LDA gives YFe3 (R-3m, no. 166) an energy of formation of 0.01 eV per atom.
GGA-PBEsol gives η-AuSn4 (Ccce, no. 68) a volume of 24.9 Å³ per atom. Experiment gives AuSn4 (Aea2) a volume of 24.84 Å³/atom (diffraction).
PET-OMATPES (a learned potential that was trained on r²SCAN), at its own relaxed structure and not DFT's predicts that β-UO3 (P21) (remark: in space group P2_1/m) has an energy of formation of -3.17 eV per atom. In the lab, UO3 (P21) shows a formation enthalpy of -1225 kJ/mol (β, 298 K).
GGA-PBEsol gives C14 Laves phase NbFe2 a net moment of 0.14 μB per atom.
vdW-DF-cx predicts that gaspéite (NiCO3) has a volume of 8.8 Å³ per atom. In experiments on it, the volume is 9.05 Å³/atom (diffraction).
r²SCAN with independent particles and HSE06's gap, where absorption reaches 1 per μm predicts that Tm2S3 (Ia-3, no. 206) (r2SCAN-optimized structure) (remark: 4f levels left out) has a calculated optical gap of 3.89 eV. In the lab, Tm2S3 (cubic) shows a band gap of 2.43 eV.
HSEsol predicts that NaFeO2 (Pna2_1, no. 33) has a calculated least direct gap of 4.63 eV.
MS2 predicts that hexagonal HoMnO3 (P6_3cm, no. 185) has a lattice constant a of 6.053 Å and a lattice constant c of 11.403 Å. Experimentally, it has a = 6.141, c = 11.412 Å (diffraction).
HSE06+D3 predicts that tetragonal LaC2 (I4/mmm, no. 139) has an energy of formation of -0.22 eV per atom. Experimentally, LaC2 (I4/mmm) has a formation enthalpy of -17 kcal/mol, or -0.246 eV/atom (298 K).
r²SCAN+rVV10 gives L21 Co2MnSn a net moment of 1.29 μB per atom. Measurements on it find a saturation moment per atom of 1.27 μB.
revPBE+D3 gives B2 NiAl (Pm-3m, no. 221) an energy of formation of -0.71 eV per atom. In the lab, it shows a formation enthalpy of -120 kJ/mol (B2).
GGA-PBE predicts that orthorhombic FeSi2 has a volume of 12.5 Å³ per atom. As measured, it has a volume of 12.54 Å³/atom (diffraction).